First-principles data

When KTlZn2P2 (P-3m1) is calculated with r²SCAN-L, the mh* (harmonic average over directions) is 0.224 m0.
When Sr2CaNP (Imma) is calculated with HSE06, the mh* (harmonic average over directions) is 0.366 m0.
We ran PBEsol on Ba3Al2O6 (I4/mmm) and found that its mh* (harmonic average over directions) is 1.116 m0.
When Ge4SeTe3 (Cm) is calculated with PBEsol, the mh* (harmonic average over directions) is 0.130 m0, the Hill shear modulus is 33.46 GPa, the VRH-averaged elastic modulus E is 80.52 GPa, the νH is 0.203 and the longitudinal wave velocity of the polycrystalline aggregate is 3.790 km s⁻¹.
We ran rVV10 on ScOI (C2/m) ((100) plane strained biaxially by -3%) and found that its mh* (harmonic average over directions) is 0.652 m0 and its mean in-plane normal stress in the tension-positive convention is -5.042 GPa.
We ran r²SCAN+D3(BJ) on C2H6Cl5SeTa (Cmc2_1) (+3.38% shear, axes [001] and [100]) and found that its mh* (harmonic average over directions) is 4.075 m0, its strain energy Es is -0.125 meV/atom and its shearing stress is 0.014 GPa.
We ran r2SCAN on CdHgS2 (Pna2_1) ((001) plane strained biaxially by -0.75%) and found that its mh* (harmonic average over directions) is 0.246 m0, its strain energy Es is 0.827 meV/atom and its mean in-plane normal stress in the tension-positive convention is -0.686 GPa.
We ran HSE06+D3 on C3H12AlN (R3m) (at 3 gigapascals) (remark: doubtful) and found that its mh* (harmonic average over directions) is 2.719 m0.
When tetragonal CsPbBr3 ((001) plane strained biaxially by -1.2%) is calculated with PBEsol, the mh* (harmonic average over directions) is 0.204 m0, the strain energy Es is 1.418 meV/atom and the mean in-plane normal stress in the tension-positive convention is -0.464 GPa. As measured, unstrained CsPbBr3 (Pnma) has a hole mass of 0.24 m_e (single crystal, angle-resolved photoelectron spectroscopy).
We ran LDA on alpha-AgGaO2 (R-3m) (uniaxially strained by -0.8% along [0001]) (remark: doubtful) and found that its mh* (harmonic average over directions) is 0.602 m0.
We ran PBEsol on Sr5TaSb3O15 (P3m1) and found that its mh* (harmonic average over directions) is 1.524 m0.
When SrBi2TiO6 (R3) (at 12 gigapascals) is calculated with TPSS, the mh* (harmonic average over directions) is 2.557 m0.
We ran r2SCAN on Rb2InGaAs2O (Cm) (at 4 gigapascals) and found that its mh* (harmonic average over directions) is 0.514 m0.
When M'-YTaO4 (P2/c) (+1.2% shear strain between [010] and [001]) is calculated with r2SCAN, the mh* (harmonic average over directions) is 1.895 m0, the strain energy Es is 0.365 meV/atom and the shearing stress is 0.795 GPa.
When scheelite SrWO4 (uniaxially strained by -3% along [110]) is calculated with mBJ (remark: doubtful), the mh* (harmonic average over directions) is 2.901 m0.
We ran LDA on trirutile-type MgTa2O6 ((001) plane strained biaxially by -4.5%) and found that its mh* (harmonic average over directions) is 1.736 m0.
We ran r2SCAN on Nb4Ir4Ga2BiSb (I-4) and found that its mh* (harmonic average over directions) is 0.459 m0.
When LiCd2ScTe4 (I-42m) is calculated with mTASK (remark: doubtful), the mh* (harmonic average over directions) is 0.765 m0.
We ran r2SCAN on MgHgZnTe3 (Imm2) (+3.6% shear, axes [010] and [001]) and found that its mh* (harmonic average over directions) is 0.249 m0, its strain energy Es is 2.850 meV/atom and its shearing stress is 0.782 GPa.
When HfTiMo2O10 (P-1) (uniaxially strained by +2.4% along [001]) is calculated with r²SCAN+rVV10 (remark: doubtful), the mh* (harmonic average over directions) is 8.263 m0.
We ran PBEsol on AlSn2TaO6 (Fm-3m) (on the lattice of ScSn2TaO6) and found that its mh* (harmonic average over directions) is 0.407 m0 and its optical transition energy (median) is 4.929 eV.
We ran HSE06 on Cu2AlInO4 (R-3m) (remark: doubtful: two programs disagree under PBEsol) and found that its mh* (harmonic average over directions) is 3.045 m0.
We ran r2SCAN on CsBe4P3 (P4/mmm) and found that its mh* (harmonic average over directions) is 0.331 m0.
We ran r²SCAN-L on InAl5P2Sb4 (Cm) and found that its mh* (harmonic average over directions) is 0.223 m0.